Calculated properties

B3AlN2As2 [#156] was studied in AM05 (remark: doubtful: it includes the strain energy of another functional's geometry), where its E_form equals -0.14 eV per atom.
Within PET-MAD-S 1.6 (machine-learned potential), AlBN2 [#8] (-0.8% biaxial strain in the (100) plane) is found to have a mean atomic volume of 8.8 Å³/atom.
ordered WSe0.25S1.75 [#160] (+1% biaxial strain in the (0001) plane, other dimensions held) was studied in SevenNet-l3i5+D3(BJ) (machine-learned potential), where its total energy per atom referenced to zero strain equals 3.015 meV/atom and its mean biaxial stress (tension positive) equals 2.680 GPa.
Within GGA-PBE, CdGeNAs [P3m1] (on the lattice of CdGeNSb) is found to have an average nearest-neighbor distance ⟨d_NN⟩ of 2.167 Å and a mean bond length between the As site and its 4 nearest neighbours of 2.696 Å.
Within r²SCAN, CoNiTe2 [P-3m1] is found to have a wavenumber of the lowest-lying optical phonon at the Brillouin zone centre (negative if imaginary) of 86.06 cm-1.
CdTe [P6422] was studied in revPBE, where its mean atomic volume equals 33.5 Å³/atom. In the lab, CdTe (F-43m) shows a volume of 34.01 Å³/atom (diffraction).
CrP [#225] was studied in GGA-PBEsol, where its E_form equals -0.20 eV per atom. In the lab, CrP (Pnma) shows a formation enthalpy of -124 kJ/mol, or -0.643 eV per atom (give or take 0.044, at 298 K, by chemical transport).
Within PBE+U, BiCr3Li2O8 [#166] is found to have an E_form of -2.15 eV per atom.
A 2D form of BiMnSbTe4 (+1.2% biaxial strain in its plane) was studied in r²SCAN+rVV10, where its ionization potential equals 4.94 eV.
Within LDA (VWN), NaSn5 [P-421m] is found to have a density of electronic states g(E) within roughly 0.4 eV on either side of the Fermi level of 0.255 states/eV per atom.
Nb3SeI7 [#186] (at 2 GPa) was studied in GGA-PBEsol, where its theoretical bandgap energy equals 0.48 eV.
Within SevenNet-0 (machine-learned potential), a sheet of GeS (+0.75% uniaxial strain along a shortest lattice vector) is found to have a total energy per atom referenced to zero strain of 0.092 meV/atom and a uniaxial stress (tension positive) of 0.098 N/m.
CuAsTe [#62] was studied in SevenNet-l3i5 (machine-learned potential), where its mean atomic volume equals 25.6 Å³/atom.
Within rigid-ion Morse (force field), ordered Ge0.25Si0.75O2 [#150] is found to have a mean atomic volume of 17.5 Å³/atom.
LiCuB2Si2 [P-3m1] was studied in GGA-PBE (remark: without LO-TO splitting), where its highest Γ-point phonon frequency equals 809 cm-1.
Within GGA-PBEsol, LaAs2AlO6 [#146] (at 7.5 GPa) is found to have a mean atomic volume of 12.0 Å³/atom.
Within CHGNet 0.3.0 (machine-learned potential), NbTi3ZrN5 [#107] (+2.4% biaxial strain in the (001) plane) is found to have a mean atomic volume of 10.8 Å³/atom.
Within GW (G0W0@PBE), C40 CrSi2 [P6222] is found to have a theoretical bandgap energy of 0.47 eV. When CrSi2 (P6222) is measured, the band gap is 0.4 eV (hexagonal C40, quoted from earlier experiments).
Within r²SCAN, PtTiSiGe [#31] (+2% uniaxial strain along [100]) is found to have a mean atomic volume of 16.0 Å³/atom.
Within PBE0@PBE, In2GaP3 [Cmc21] is found to have a theoretical minimum direct band gap of 2.230 eV.
Within GGA-PBE, CaZn5 [P6/mmm] (on the lattice of CaPt5) is found to have a density of electronic states g(E) within roughly 0.2 eV on either side of the Fermi level of 0.396 states/eV per atom.
Within GGA-PBE, LuYLa2O6 [#156] (P3m1 order with 40% unlike pairs) is found to have a theoretical bandgap energy of 4.09 eV.
Within PBE+rVV10L, hexagonal NiSe [P63/mmc] (+1% biaxial strain in the (0001) plane) is found to have a density of electronic states g(E) within roughly 0.2 eV on either side of the Fermi level of 0.656 states/eV per atom.
Within PW91, antiperovskite GaMn3C (spins alternating (111) planes) is found to have a density of electronic states g(E) within roughly 0.4 eV on either side of the Fermi level of 0.791 states/eV per atom, a maximum site-projected spin moment of 2.012 Bohr magnetons and an energy referenced to the solution from a ferromagnetic initial guess of -25.81 meV per Mn atom. When GaMn3C (cubic perovskite type, Pm-3m) is measured, the ordered moment is 1.8 μB (for Mn, 4.2 K, antiferromagnetic state, neutron diffraction).